Computed values

PBEsol predicts that stannite Cu2ZnSiTe4 (space group I-42m) (at 3 GPa) has an atomic volume of 24.8 Å³ per atom.
vdW-DF2 predicts that Zr2NbCo2 (space group Immm) has an atomic volume of 18.1 Å³ per atom.
r2SCAN+SOC predicts that TaMo4 (space group I4/m) (+2.4% biaxial strain in the (001) plane) has a N(E) within ~0.2 eV of EF of 0.470 states/eV per atom, an E_strained − E_unstrained of 28.31 meV/atom and an average in-plane stress (tensile positive) of 11.34 GPa.
PBEsol gives BaSrLaCa3 (space group I4/mmm) an enthalpy of formation of 0.09 eV/atom.
HSE06 gives AgCuF6 (space group R-3) (+1.2% biaxial strain in the (11-20) plane) an atomic volume of 13.2 Å³ per atom.
r2SCAN predicts that Si5C (space group P3m1) (+1.6% biaxial strain in the (0001) plane, other dimensions held) has a ⟨dNN⟩ of 2.148 Å, a smallest first-neighbour distance of silicon of 1.919 Å and a longest Si bond length in the first coordination shell of 2.353 Å.
r2SCAN+SOC predicts that In3GaAl2P2As4 (space group P1) (remark: doubtful: it includes the strain energy of another functional's geometry) has a mixing energy relative to Ga2AlPAs2 and In2AlPAs2 in the Cm structure of 4.858 meV/atom.
PBEsol predicts that Hf4ZnSnO2 (space group P-6m2) has a ρ_calc of 12.25 g/cm^3, a ⟨dNN⟩ of 2.418 Å, an a of 3.196 Å, a unit-cell parameter c of 14.26 Å and a ⟨d⟩ from the O site to its 6 NNs of 2.255 Å.
r2SCAN gives TaO (space group R-3m) (at 4 GPa) an atomic volume of 10.8 Å³ per atom. In experiments on TaO (Fm-3m) at ambient pressure, the volume is 10.50 Å³/atom (diffraction).
PBEsol predicts that SrAuO2 (space group C2/m) has a theoretical band gap Eg of 1.40 eV.
r2SCAN predicts that LiZrSe2 (space group P-3m1) (+1.5% uniaxial strain along [0001]) has a N(E) within ~0.2 eV of EF of 0.405 states/eV per atom, an average vF of 5.161 10⁵ m/s, an E_strained − E_unstrained of 1.203 meV/atom and a uniaxial stress σ (positive in tension) of 1.256 GPa.
rVV10 predicts that 1T-TaSe2 (-1.6% uniaxial strain along [11-20]) has an atomic volume of 22.5 Å³ per atom. Experimentally, unstrained TaSe2 (P63/mmc) has a volume of 21.58 Å³/atom (diffraction).
r2SCAN gives Na2SeO4 (space group I-42m) an εs of 4.0.
PET-MAD-S 1.6 (machine-learned potential) gives MgPb4Se4S (space group Immm) a θD from elastic constants of 200.9 K.
HSEsol+SOC predicts that Pt3CuAl2 (space group P4/mmm) has a N(E) within ~0.2 eV of EF of 0.228 states/eV per atom.
LDA+SOC gives YPd5Si (space group P4/mmm) a theoretical band gap Eg of 0.00 eV.